First-principles data

Ba2ZnTe2F2 (P-4m2, #115)
functional: r2SCAN meta-GGA
calculated direct band gap: 1.953 eV

AlRh2Si (P4/mmm, #123)
functional: r2SCAN meta-GGA
density: 8.275 g/cc
average nearest-neighbor distance: 2.535 Å
lattice parameter a: 2.837 Å
lattice constant c: 6.507 Å
mean distance d_avg of the 14 nearest atoms from the Al site: 2.811 Å

SrAlGaTe4 (I222)
functional: r2SCAN meta-GGA
electron band mass: 0.27 m0

La4SnSe3 (I4/mmm, #139)
functional: r2SCAN meta-GGA
lattice parameter a: 6.246 Å
lattice constant c: 12.49 Å
density: 6.209 g/cc
average nearest-neighbor distance: 3.106 Å
shortest Se–neighbor distance in the first coordination shell: 3.078 Å
longest Se–neighbour distance in the first coordination sphere: 3.124 Å

CaBi2O4 (C2/m, #12)
functional: SevenNet-0 (machine-learned potential)
formation energy: -1.77 eV per atom

In2GaAlSb3As (P1, #1), +2% biaxial strain in the (001) plane, other dimensions held
functional: PBEsol0
calculated bandgap energy: 1.27 eV

AlN (F-43m)
functional: evGW@r²SCAN
calculated direct band gap: 6.775 eV
experiment: AlN (F-43m): smallest direct gap 5.93 eV (film, spectroscopic ellipsometry)

Sr4S3O (C2/m)
functional: PET-MAD-S 1.6 (machine-learned potential)
volume: 24.9 A^3/atom

MgLaNi2P2 (P-3m1, #164)
functional: HSE06 hybrid DFT
lowest optical-branch frequency at the BZ center (negative for an imaginary mode): 117.4 cm^-1

Cd5ZnS4Se2 (Pmm2)
functional: r2SCAN meta-GGA
remark: without LO-TO splitting
maximum zone-center phonon frequency (no LO-TO splitting): 294 cm^-1

SrPt3In2 (P6/mmm, #191)
functional: SCAN
volume: 20.3 A^3/atom

famatinite-type Cu3AsSe4, +1.6% uniaxial strain along [001], other dimensions held
functional: DFT (PBEsol)
density of states within about 0.2 eV of the Fermi energy: 0.356 states/eV per atom
E(ε) − E(0): 1.536 meV per atom
uniaxial stress σ (positive in tension): 1.426 GPa

KTlI2 (R3m)
functional: r²SCAN+SOC
harmonic mean of the directional hole effective masses: 1.472 m0

ScRh2Ag (P4/mmm, #123)
functional: HSE06 hybrid DFT
volume: 15.7 A^3/atom

La3YIn4S12 (Pm, #6)
functional: r2SCAN meta-GGA
density: 4.827 g/cc
average nearest-neighbor distance: 2.637 Å
lattice parameter a: 6.616 Å
lattice constant b: 9.631 Å
lattice constant c: 7.287 Å
angle between the a and c axes of the conventional cell: 90.33 degrees

MgHg3S2Te2 (Pm, #6), +1.6% biaxial strain in the (001) plane
functional: SG4
E(ε) − E(0): 2.653 meV per atom
average in-plane stress (tensile positive): 0.922 GPa

monoclinic Cu2SiS3
functional: HSE06 hybrid DFT
calculated direct band gap: 2.518 eV
experiment: band gap 2.56 eV (powder)

BaLaCuS2Se (Cmcm, #63)
functional: HSE06 hybrid DFT
lattice parameter a: 4.188 Å
lattice constant b: 13.81 Å
lattice constant c: 11.12 Å
density: 4.984 g/cc
average nearest-neighbor distance: 2.618 Å
mean bond length at the Se site for 2-fold coordination: 2.557 Å

NbRh3 (Pm-3m), -3% biaxial strain in the (110) plane
functional: PET-OMat-S (machine-learned potential)
remark: without LO-TO splitting
maximum zone-center phonon frequency (no LO-TO splitting): 255 cm^-1

LuZnPO (R-3m, #166), -2.4% uniaxial strain along [1-100]
functional: r2SCAN meta-GGA
volume: 15.6 A^3/atom

GaAlPSb (P2221)
functional: DFT (PBEsol)
electron band mass: 0.10 m0

VInPF6 (P3, #143)
functional: N12-SX
maximum site-projected spin moment: 2.673 Bohr magnetons

BeMg2Zn2Te5 (R3m), +1.2% uniaxial strain along [1-100]
functional: DFT (PBEsol)
lowest optical-branch frequency at the BZ center (negative for an imaginary mode): 24.61 cm^-1
ε∞ (isotropic average): 7.292
static refractive index n(0) averaged over directions: 2.700

OsOBr2 (Immm, #71)
functional: r²SCAN+D3(BJ)
density of states within about 0.2 eV of the Fermi energy: 0.220 states/eV per atom
avg. Fermi velocity vF: 8.122 10⁵ m/s